Benchmark for Na2Si2S5 (Cmcm)

### Volume
| source | value | notes |
|---|---|---|
| r²SCAN | 23.46 Å³/atom | calculated |
| r2SCAN+rVV10 | 22.77 Å³/atom | calculated |
| measured | 23.18 Å³/atom | diffraction |